Simulation summary

| compound | space group | case | experiment | method | remark | result |
|---|---|---|---|---|---|---|
| TaMoS₃Te | P3m1, trigonal | - | - | DFT-LDA | - | density of states within about 0.2 eV of the Fermi level 0.436 states/eV per atom |
| V₂MoFe | Fm3̄m, cubic | - | - | vdW-DF | - | density of states within about 0.2 eV of the Fermi level 0.627 states/eV per atom |
| MoCu2Ni | P4/mmm | on the lattice of MoRu2Ni | - | DFT (PBEsol) | - | density of states within about 0.2 eV of the Fermi level 1.148 states/eV per atom; mean Fermi velocity 2.196 10⁵ m/s; spin polarisation near the Fermi level -31.42 %; largest spin moment on one atom 1.115 μB |
| GeSi₄C | Cm, monoclinic | - | - | DFT (PBEsol) | - | density of states within about 0.4 eV of the Fermi level 0.151 states/eV per atom |
| SrCoZn₆ | P4/mmm, tetragonal | - | - | PET-OMat-S (machine-learned potential) | - | shear modulus (Hill average) 13.16 GPa; Young's modulus (Hill average) 36.71 GPa; elastic constant C11 89.02 GPa; elastic constant C12 38.29 GPa; elastic constant C13 47.91 GPa; elastic constant C33 78.66 GPa |
| K₂NaIrH₆ | Fm3̄m, cubic | +1.6% (110) biaxial strain, out-of-plane dimension fixed | - | r2SCAN meta-GGA | without LO-TO splitting | highest zone-center phonon 2015 cm-1 |
| CdZn3SeTe3 | R3m | at 8 GPa | - | HSE06 hybrid DFT | - | calculated band gap 2.2 eV |
| MgS | P4₂/mnm, tetragonal | pressurized to 6 GPa | - | r2SCAN meta-GGA | - | mean lattice thermal conductivity at 300 K 32.01 W/(m K); mean lattice thermal conductivity at 300 K with a single isotope of each element 34.62 W/(m K) |
| MgScTi | P4/nmm, tetragonal | - | - | DFT (PBEsol) | - | bulk modulus 61 GPa |
| Ni₂CuAl | P4/mmm, tetragonal | - | - | SevenNet-l3i5 (machine-learned potential) | - | shear modulus (Hill average) 56.84 GPa; Young's modulus (Hill average) 154.0 GPa; elastic constant C11 242.5 GPa; elastic constant C12 138.7 GPa; elastic constant C13 161.3 GPa; elastic constant C33 188.9 GPa |
| AlAgCu₄ | F4̄3m, cubic | - | - | HSE06 hybrid DFT | without LO-TO splitting | highest zone-center phonon 329 cm-1 |
| famatinite Cu3SbS4 | I-42m | - | - | rev-vdW-DF2 | - | density of states within about 0.2 eV of the Fermi level 0.198 states/eV per atom |
| Rb₂K₂Na₄SeS₃ | I4mm, tetragonal | - | - | SevenNet-0 (machine-learned potential) | - | transverse speed of sound in a polycrystal 2.038 km/s; elastic Debye temperature 221.0 K |
| Y₃ZrTi₂N₆ | C2/m, monoclinic | - | - | HISS | - | calculated band gap 0.0 eV |
| Lu2ZnTiO6 | R-3 | - | - | B1WC | - | calculated band gap 4.7 eV |
| NbW₂CN₂ | Cm, monoclinic | - | - | BEEF-vdW | - | volume 11 Å³/atom |
| Sc₂Hf₃N₄ | P3̄m1, trigonal | - | - | WC | - | density of states within about 0.2 eV of the Fermi level 0.314 states/eV per atom |
| BaGa2Se4 | Cccm | - | - | r2SCAN meta-GGA | - | volume 29 Å³/atom |
| Ca₄Cu | Pm3̄m, cubic | - | - | r2SCAN meta-GGA | - | resistivity at 300 K 14 μΩ cm |
| Pb₅SnS₆ | P3̄m1, trigonal | - | - | r2SCAN meta-GGA | without LO-TO splitting | highest zone-center phonon 237 cm-1 |
| BaMgSnSe₄ | P4/nbm, tetragonal | - | - | HSE06 hybrid DFT | - | calculated smallest direct gap 2.686 eV |
| MoWO₆ | P1̄, triclinic | - | - | DFT (PBEsol) | - | volume 13 Å³/atom |
| BeSn₂ZnTe₄ | C2/m, monoclinic | - | - | DFT (PBEsol) | - | calculated band gap 0.0 eV |
| Hg3ZnSe2Te2 | R3m | - | - | rVV10 | - | volume 32 Å³/atom |
| VPt | P4/mmm, tetragonal | biaxial ε_∥ = +1.5%, (100) plane | - | PET-OMat-S (machine-learned potential) | without LO-TO splitting | highest zone-center phonon 200 cm-1 |
| Ruddlesden–Popper Cs₂PbCl₂I₂ | - | - | - | PET-OMAD-S (machine-learned potential) | - | volume 43 Å³/atom |
| Zn3CdS4 | Pm-3m | - | Cd0.25Zn0.75S (alloy, P63mc): band gap 3.2 eV (film, optical absorption) | HSE06 hybrid DFT | doubtful | calculated band gap 0.4 eV |
| LiAgIn₂S₄ | I4̄, tetragonal | - | - | HSE06 hybrid DFT | - | volume 24 Å³/atom |
| Cs2Ac2SeS3 | Pm | +1.6% uniaxial strain along [100] | - | r2SCAN meta-GGA | - | longest distance from Ac to its first shell of neighbours 3.155 Å; mean transverse strain -0.431 % |
| LaTeF | P4/nmm, tetragonal | - | - | SOGGA | - | electron effective mass 0.38 m_e |
| CdZnAl₄O₈ | F4̄3m, cubic | - | - | DFT (PBEsol) | - | electron effective mass 0.32 m_e |
| Zr3Pd4As4 | I-42m | - | - | PET-OMAD-S (machine-learned potential) | - | bulk modulus 110 GPa |